Simulation summary

DFT-HSE06 predicts that monoclinic RbK₂TlBr₄ (No. 10) has a calculated smallest direct gap of 4.722 eV, a shear modulus (Hill average) of 7.21 GPa, a Young's modulus (Hill average) of 18.53 GPa, a Poisson's ratio (Hill average) of 0.284, a longitudinal speed of sound in a polycrystal of 2.549 km/s and a transverse speed of sound in a polycrystal of 1.399 km/s.
B1WC predicts that 4H-SiC has a volume of 10 Å³ per atom. Measurements on SiC (24-layer polytype, R3m) find a volume of 10.37 Å³/atom (diffraction).
MACE-MPA-0 (machine-learned potential) gives monoclinic LaScInN₃ (No. 10) a formation energy of -0.9 eV per atom.
DFT-HSE06 predicts that rhombohedral GeSi₃C₃Sn (No. 160) (remark: without LO-TO splitting) has a highest zone-center phonon frequency of 835 cm⁻¹.
DFT-r2SCAN gives monoclinic ZrTaSi₂O₇ (No. 5) a density of 5.604 g/cm³ and a mean distance to the nearest neighbour of 1.714 Å.
DFT (LDA) predicts that triclinic ZrSn₃Te₅Se₃ (No. 1) has a volume of 28 Å³ per atom.
DFT-r2SCAN gives triclinic SnPbGe₂Si₈ (No. 1) (+1.2% biaxial strain in the (010) plane) (remark: without LO-TO splitting) a highest zone-center phonon frequency of 490 cm⁻¹.
B3LYP gives rhombohedral SrAg₆F₈ (No. 148) a calculated smallest direct gap of 2.842 eV.
DFT-r2SCAN gives AuPt (P-6m2) a density of states within about 0.2 eV of the Fermi level of 1.216 states/eV per atom and a mean Fermi velocity of 3.202 10⁵ m/s.
HLE17 predicts that orthorhombic Al₃As₂Sb (No. 31) has a calculated band gap of 1.4 eV.
r²SCAN+SOC gives rhombohedral Pt₄Ge₄TeS₃ (No. 146) a mean electron effective mass of 0.44 electron masses.
DFT-r2SCAN gives hexagonal NbCu (No. 194) a formation energy of 0.6 eV per atom.
DFT-PBEsol gives orthorhombic Mo₃Ir₂Cu₃ (No. 38) a density of 13.00 g/cm³, a mean distance to the nearest neighbour of 2.578 Å, a lattice constant a of 4.319 Å, a lattice constant b of 5.326 Å, a lattice constant c of 9.584 Å and a mean distance from the Ir site to its 12 nearest neighbours of 2.694 Å.
DFT-HSE06 predicts that BeZn4S5 (I-4m2) (+2.4% biaxial strain in the (001) plane) has a calculated smallest direct gap of 3.625 eV, an energy relative to the unstrained cell of 6.727 meV/atom and a mean in-plane stress, positive in tension of 2.342 GPa.
DFT-r2SCAN gives CoSiSO2 (Pmc21) (at 4 GPa) a largest spin moment on one atom of 1.043 μB.
DFT-PBEsol gives K2PtF4 (P4/mmm) a lowest optical phonon at the zone centre (negative if imaginary) of 78.11 cm⁻¹.